Computed values

CdCsKS2 (#156) by DFT (r2SCAN) → volume 32.7 Å³/atom
InAs (P4/nmm) by DFT (LDA) → volume 22.8 Å³/atom [lab value: InAs (F-43m): volume = 27.79 Å³/atom (diffraction)]